DFT results

wurtzite AlN in No. 186 (sheared by +3.38% between the [11-20] and [1-100] axes) was studied in HSE06+BSE, where its refractive index at 589 nm including excitonic effects equals 2.212. In experiments on unstrained AlN (P63mc), the refractive index is 2.15 (at 413.3 nm). Within r²SCAN, ZnSiO₃ ilmenite is found to have a mean atomic volume of 9.0 Å3/atom. Measurements on ZnSiO3 (C2/c) find a volume of 11.05 Å³/atom (diffraction). Within HSE, intermetallic Ni₃CuIn₂ in No. 156 (remark: doubtful: it includes the strain energy of another functional's geometry) is found to have an E_form of 0.28 eV atom⁻¹. NiNbGe₂ (nickel niobium germanide) in No. 129 (spin polarisation off) was studied in GGA-PBEsol, where its theoretical electronic band gap equals 0.00 eV. intermetallic Ba₄Pt in No. 221 (ε_biax = -0.75% in the (001) plane) was studied in r²SCAN, where its DOS near EF (about ±0.2 eV) equals 0.744 states/eV per atom, its E_strained − E_unstrained equals 0.623 meV/atom and its half-trace of the in-plane stress tensor (compression negative) equals -0.272 GPa. Within LMBJ, monoclinic HfO₂ in No. 14 (sheared by +4.5% between the [010] and [001] axes) is found to have a theoretical electronic band gap of 6.00 eV. Experimentally, unstrained HfO2 (monoclinic, P21/c) has a band gap of 6.0 eV (approximate). CsIrF₆ (cesium iridium fluoride) in No. 166 (uniaxially strained by -0.75% along [0001]) was studied in r²SCAN, where its cell parameter a equals 7.988 Å, its c equals 7.872 Å, its density equals 5.029 g cm⁻³, its average nearest-neighbour interatomic distance equals 2.050 Å, its shortest Ir–X distance (X in the first shell) equals 1.903 Å and its longest Ir bond length in the first coordination shell equals 1.903 Å. Within GGA-PBEsol, intermetallic WMnFeGa in No. 93 is found to have an E_form of -0.09 eV atom⁻¹. FeN3O3Br in P63mc (at 2 GPa) was studied in HSE06+D3 (remark: doubtful), where its orientationally averaged effective hole mass (harmonic average) equals 3.231 m0. Within rVV10, As₃SeS₂Cl₃ in No. 1 (P1 ordering, 40% unlike pairs) is found to have a mean atomic volume of 23.8 Å3/atom. Within AFQMC, CaOF in No. 12 is found to have a cohesive energy Ec of 4.981 eV atom⁻¹. intermetallic CdCu₈ in No. 139 was studied in SevenNet-l3i5 (machine-learned potential), where its lowest zone-center optical phonon frequency (negative if imaginary) equals 101.8 cm⁻¹. intermetallic Co₇Cu in No. 44 was studied in EAM (force field) (remark: without LO-TO splitting), where its highest optical phonon frequency at Γ equals 316 cm⁻¹. Within PBEsol+D3(BJ)+SOC, C3H12AlN in R3m (at 3 GPa) (remark: doubtful) is found to have an orientationally averaged effective hole mass (harmonic average) of 1.897 m0. Within LDA (VWN), Hg₂C (mercury carbide) in No. 225 is found to have a DOS near EF (about ±0.2 eV) of 0.355 states/eV per atom and a mean Fermi speed of 4.498 10⁵ m/s. intermetallic Ru₆CoNi in No. 200 was studied in r²SCAN, where its density equals 11.37 g cm⁻³, its average nearest-neighbour interatomic distance equals 2.434 Å, its cell parameter a equals 4.729 Å and its avg. NN distance at the Ni site (12 neighbors) equals 2.643 Å.